{"compound": "BaSrPCl", "space_group": "R3m", "method": "LDA", "average volume per atom [Å3/atom]": 30.0}
{"compound": "RaMgPH", "space_group": "No. 156", "system": "(0001) plane strained biaxially by -0.5%", "method": "r2SCAN+D3(BJ)", "average volume per atom [Å3/atom]": 22.3}
{"compound": "SnO2", "space_group": "No. 1", "experimental value": "SnO2 (P42/mnm): volume = 11.92 Å³/atom (diffraction)", "method": "r2SCAN", "average volume per atom [Å3/atom]": 27.5}
{"compound": "Pb2CdSn3Te6", "space_group": "No. 12", "method": "MS0", "average volume per atom [Å3/atom]": 31.6}